Computed values

PBEsol gives a (001) slab of KCl (potassium chloride) (about 12 Å thick) an a-axis lattice constant of 4.396 Å, a mean nearest-neighbour (NN) spacing of 3.100 Å and a z_max − z_min of the atomic positions of 9.378 Å.

PET-OMat-S+D3(BJ) (machine-learned potential) predicts that PbTiCl3I3 [P3, No. 143] has a B0 of 8 GPa.

PBE gives YSc7N8 [R-3m, No. 166] an a-axis lattice constant of 3.231 Å and a unit-cell parameter c of 63.30 Å.

MACE-MPA-0 (machine-learned potential) predicts that Fe2CoNi [P4/mmm] has a volume per atom of 11.7 Å^3/atom.

LDA gives the V2CB (110) surface [P4/mmm, No. 123] (8.4 Å film) (remark: doubtful: it includes the strain energy of another functional's geometry) an E_surf of 1.97 J/m2.

PBE gives the Bi_Te defect (3-fold site) in a sheet of Sb2SeTe2 (1 in 14) (remark: doubtful) a workfunction of 4.61 eV.

PBEsol predicts that the orthorhombic calcium bromide (001) surface (10.8 Å film) has an E_surf of 0.36 J/m2.

PBEsol gives Li2SiGeTa2O10 [C2, No. 5] an electron effective mass m* of 1.09 m_0.

r2SCAN+SOC predicts that Pd (palladium) has an electronic DOS in a window of about ±0.2 eV centered on the Fermi energy of 2.001 states/eV per atom and an average band velocity magnitude at EF of 2.881 10⁵ m/s.

SevenNet-l3i5 (machine-learned potential) predicts that the neutral V_Sr defect in SrPt2 [Fd-3m, No. 227] (24-atom cell, Pt-rich) has a defect formation energy of -0.17 eV.

When NbC (Fm-3m) is measured, the mean surface energy is 2.35 J/m². PBE gives the rock-salt niobium monocarbide (001) surface (13.4 Å film) an E_surf of 1.36 J/m2.

PBE gives the AlBNP (11-20) surface [P3m1, No. 156] (11.1 Å film) an electron affinity of 3.47 eV.

PBEsol predicts that ScCu3 [I4/mmm] has an electronic DOS in a window of about ±0.2 eV centered on the Fermi energy of 0.478 states/eV per atom and an average band velocity magnitude at EF of 4.961 10⁵ m/s.

MACE-MPA-0 (machine-learned potential) predicts that Sr2HfTiO6 [I4/m, No. 87] has a minimum optical phonon frequency ω_min at the Γ point (imaginary modes negative) of -39.98 1/cm.

Experimentally, bulk BaGe3 (P63/mmc) has a band gap of 0 eV (a metal, no gap). PBE gives the BaGe3 (10-11) surface [P63/mmc, No. 194] (7.7 Å film) a computed E_gap of 0.00 eV.

PET-OMat-S+D3(BJ) (machine-learned potential) predicts that a sheet of Bi2SSeTe [R3m] (1 layer) has a cleavage energy of 0.35 J/m2.